r2SCAN run on Al3 Co1 Ta2 (space group R-3m), under 5 GPa pressure finished: lattice parameter a = 5.017 Å, unit-cell parameter c = 11.70 Å, ρ = 9.806 g/cm3, mean nearest-neighbour distance = 2.571 Å, shortest center-to-vertex distance in the Ta coordination polyhedron = 2.856 Å, maximum first-shell bond length around tantalum = 3.073 Å
r2SCAN run on Hf2CuGa (space group Fm-3m) finished: lattice parameter a = 6.517 Å, ρ = 11.77 g/cm3, mean nearest-neighbour distance = 2.822 Å
PBEsol run on Mg2GeO4 (space group Fd-3m), at 3 GPa finished: lattice parameter a = 8.214 Å, ρ = 4.440 g/cm3, mean nearest-neighbour distance = 1.859 Å, shortest center-to-vertex distance in the Mg coordination polyhedron = 2.051 Å, maximum first-shell bond length around magnesium = 2.051 Å, relative volume change = -1.665 %; vs experiment: Mg2GeO4 (spinel, Fd-3m) at ambient pressure: a = 8.248 Å, density 4.389 g/cm³ (single crystal, 298 K)
r2SCAN run on Al1 Y2 Zn1 (space group P4/mmm) finished: lattice parameter a = 3.559 Å, unit-cell parameter c = 7.274 Å, ρ = 4.870 g/cm3, mean nearest-neighbour distance = 3.093 Å
HSE06 run on Al1 Bi1 O3 (space group C2/m), (001)-plane biaxial strain: +1% finished: lattice parameter a = 9.765 Å, unit-cell parameter b = 3.929 Å, unit-cell parameter c = 6.506 Å, ρ = 7.637 g/cm3, mean nearest-neighbour distance = 1.922 Å, shortest center-to-vertex distance in the O coordination polyhedron = 1.852 Å; vs experiment: unstrained Al1 Bi1 O3 (perovskite, R3c): density 8.201 g/cm³ (from unit-cell volume)
r2SCAN run on Ga4AlAsSb4 (space group R3m) finished: lattice parameter a = 4.283 Å, unit-cell parameter c = 52.43 Å, ρ = 5.190 g/cm3, mean nearest-neighbour distance = 2.595 Å
r2SCAN run on Ga4NPAs2 (space group Amm2) finished: lattice parameter a = 3.773 Å, unit-cell parameter b = 7.544 Å, unit-cell parameter c = 10.67 Å, ρ = 5.182 g/cm3, mean nearest-neighbour distance = 2.197 Å
HSE06 run on CoSb2-type IrN2, +0.75% strain applied along the [100] axis finished: lattice parameter a = 4.837 Å, unit-cell parameter b = 4.867 Å, unit-cell parameter c = 4.841 Å, ρ = 13.51 g/cm3, mean nearest-neighbour distance = 1.620 Å, shortest center-to-vertex distance in the N coordination polyhedron = 1.416 Å
r2SCAN run on SnCd4Se5 (space group I-4), +3% biaxial strain in the (001) plane finished: lattice parameter a = 10.16 Å, unit-cell parameter c = 5.979 Å, ρ = 5.186 g/cm3, mean nearest-neighbour distance = 2.694 Å, shortest center-to-vertex distance in the Se coordination polyhedron = 2.669 Å, maximum first-shell bond length around selenium = 2.904 Å
r2SCAN run on Cr1 P1 (space group Cmcm) finished: lattice parameter a = 3.002 Å, unit-cell parameter b = 7.942 Å, unit-cell parameter c = 3.906 Å, ρ = 5.918 g/cm3, mean nearest-neighbour distance = 2.240 Å; vs experiment: Cr1 P1 (Pnma): density 5.49 g/cm³ (X-ray)
r2SCAN run on Zr4PdAg (space group Cmmm) finished: lattice parameter a = 4.592 Å, unit-cell parameter b = 11.73 Å, unit-cell parameter c = 4.602 Å, ρ = 7.759 g/cm3, mean nearest-neighbour distance = 2.964 Å
PBEsol run on Ag2 Be1 Br1 I3 (space group Cm) finished: lattice parameter a = 9.093 Å, unit-cell parameter b = 8.803 Å, unit-cell parameter c = 7.113 Å, ρ = 5.051 g/cm3, mean nearest-neighbour distance = 2.431 Å, lattice parameter β (conventional cell) = 127.7 °
PBEsol run on TlSe-type TlInTe2 (space group I4/mcm) finished: lattice parameter a = 8.405 Å, unit-cell parameter c = 7.132 Å, ρ = 7.573 g/cm3, mean nearest-neighbour distance = 3.008 Å; vs experiment: a = 8.494 Å
HSE06+D3 run on Hf1 O8 W2 (space group P-3m1), (0001)-plane biaxial strain: +0.8% finished: lattice parameter a = 5.890 Å, unit-cell parameter c = 6.096 Å, ρ = 6.112 g/cm3, mean nearest-neighbour distance = 1.791 Å, shortest center-to-vertex distance in the W coordination polyhedron = 1.718 Å, maximum first-shell bond length around tungsten = 1.796 Å
r2SCAN run on C4 Hf1 Nb2 Ti1 (space group P2/m) finished: lattice parameter a = 5.487 Å, unit-cell parameter b = 3.171 Å, unit-cell parameter c = 5.502 Å, ρ = 8.464 g/cm3, mean nearest-neighbour distance = 2.232 Å, lattice parameter β (conventional cell) = 109.4 °
r2SCAN run on Ag3 Bi6 Ni2 Pt1 (space group R-3), (0001)-plane biaxial strain: +1% finished: lattice parameter a = 7.617 Å, unit-cell parameter c = 16.82 Å, ρ = 11.14 g/cm3, mean nearest-neighbour distance = 2.768 Å, shortest center-to-vertex distance in the Pt coordination polyhedron = 2.829 Å, maximum first-shell bond length around platinum = 2.860 Å